Computed values

compound, space group, system, theory, remark, result, expt.
Li2NbBiS6, "R-3, rhombohedral", -, MACE-MPA-0 (machine-learned potential), doubtful: it relaxed to a cell whose proportions differ from the given one's by over 8%, shear modulus (VRH average) 14.90 GPa; Hill-averaged Young's modulus 39.36 GPa; elastic stiffness coefficient c11 58.59 GPa; elastic stiffness coefficient c12 23.14 GPa; elastic stiffness coefficient c13 29.70 GPa; elastic stiffness coefficient c33 47.68 GPa, -
In2Ga3P2As3, "Imm2, orthorhombic", -1.5% uniaxial strain along [001], PBEsol, -, lattice parameter along the a axis 4.063 angstrom; unit-cell parameter b 4.084 angstrom; cell parameter along the c axis 28.42 angstrom; volumetric mass density 5.110 g/cm^3; mean nearest-neighbor separation 2.446 angstrom; distance from gallium to the closest atom in its first coordination shell 2.394 angstrom, -
PdNi6Cu2Sn3, P-3m1, -, PBEsol, -, density of states N(E) averaged over approximately EF ± 0.4 eV 0.563 states/eV per atom, -
Pb2SnS2Se, "Imm2, orthorhombic", -, LDA, -, average volume per atom 24.9 Å3/atom, -
TaNbO4, "Cmmm, orthorhombic", -, PBEsol, -, lattice parameter along the a axis 6.972 angstrom; unit-cell parameter b 6.977 angstrom; cell parameter along the c axis 2.875 angstrom; volumetric mass density 8.024 g/cm^3; mean nearest-neighbor separation 2.011 angstrom; distance from oxygen to the closest atom in its first coordination shell 2.000 angstrom, -
MoSeTe, -, "two-dimensional (2D) nanosheet, +1.2% biaxial strain in its plane", PBEsol, -, calculated energy band gap 1.29 eV, -
CuBiO2, "P4mm, tetragonal", -, PBEsol, -, formation energy -0.78 eV per atom, -
YAgOS, "P3m1, trigonal", -, SevenNet-l3i5 (machine-learned potential), -, formation energy -1.47 eV per atom, -
diamond (C), -, -, LDA, -, energy relative to the P63/mmc phase -11.75 meV/atom, -
LaFeNi4, P-6m2, +0.75% biaxial strain in the (0001) plane, PBEsol, -, lattice parameter along the a axis 5.006 angstrom; cell parameter along the c axis 3.898 angstrom; volumetric mass density 8.432 g/cm^3; mean nearest-neighbor separation 2.503 angstrom; distance from nickel to the closest atom in its first coordination shell 2.424 angstrom; maximum first-shell Ni–neighbour separation r_max 2.509 angstrom, -
TlGaS2, "I4/mcm, tetragonal", -, LDA, -, average electron effective mass 0.30 m_e, -
Mo3WS8, "Pmm2, orthorhombic", -, PBE+D3(BJ), -, calculated smallest valence-to-conduction band gap at the same k-point 1.413 eV, -
Mg2SnSe6O, -, two-dimensional (2D) nanosheet, PBEsol+D3(BJ), doubtful, E_vac − E_CBM 4.63 eV, -
Mo3Si5C8, P3m1, -, r2SCAN, -, lattice parameter along the a axis 3.102 angstrom; cell parameter along the c axis 21.73 angstrom; volumetric mass density 4.808 g/cm^3; mean nearest-neighbor separation 1.918 angstrom; distance from silicon to the closest atom in its first coordination shell 1.873 angstrom; maximum first-shell Si–neighbour separation r_max 1.953 angstrom, -
Ca3CTe, Pm-3m, -1.5% uniaxial strain along [001], PET-MAD-S 1.6 (machine-learned potential), -, average volume per atom 24.7 Å3/atom, -
Ni, "Fm-3m, cubic", -, PBEsol, -, density of states N(E) averaged over approximately EF ± 0.2 eV 1.648 states/eV per atom; ⟨vF⟩ 2.845 10⁵ m/s; spin polarization P close to the Fermi level -79.27 %; shear modulus (VRH average) 105.9 GPa; Hill-averaged Young's modulus 275.1 GPa; elastic stiffness coefficient c11 313.4 GPa, "shear modulus 80 GPa, Young's modulus 207 GPa (fcc, average), C11 250 GPa (single crystal, 298 K, demagnetised)"
rutile GeO2, -, -, GW (G₀W₀@PBEsol), -, calculated energy band gap 3.09 eV, "band gap 4.68 eV (rutile, 10 K, optical absorption)"
HgGeSe2, Pmn21, +2.4% biaxial strain in the (001) plane, PBE, doubtful: it relaxed to a cell whose proportions differ from the given one's by over 8%, calculated smallest valence-to-conduction band gap at the same k-point 0.512 eV, -
KBiS2, R-3m, -, GW (G₀W₀@PBE), -, calculated smallest valence-to-conduction band gap at the same k-point 2.475 eV, "KBiS2 (alloy, Fm-3m): band gap 1.23 eV (diffuse reflectance)"
CPH6F, -, two-dimensional (2D) nanosheet, PBEsol, -, average electron effective mass 0.88 m_e, -
NiPt, "R-3m, rhombohedral", "+2% biaxial strain in the (0001) plane, other dimensions held", PBE, -, net magnetic moment μ 0.50 μ_B/atom, "unstrained Ni0.5Pt0.5 (alloy, Fm-3m): saturation moment per atom 0.22 μB (average moment per atom)"
InAlAsBi, "P3m1, trigonal", -, MACE-MPA-0 (machine-learned potential), -, average volume per atom 30.8 Å3/atom, -
ZnCd3S4, "Cm, monoclinic", -, PBEsol, -, formation energy -0.67 eV per atom, -
BiTeCl, -, "two-dimensional (2D) nanosheet, +1.6% uniaxial strain along a shortest lattice vector", PBEsol, -, mean nearest-neighbor separation 2.944 angstrom; distance between the outermost atomic planes 3.343 angstrom; distance from tellurium to the closest atom in its first coordination shell 3.008 angstrom; maximum first-shell Te–neighbour separation r_max 3.018 angstrom; resulting in-plane strain in the transverse direction -0.421 %, -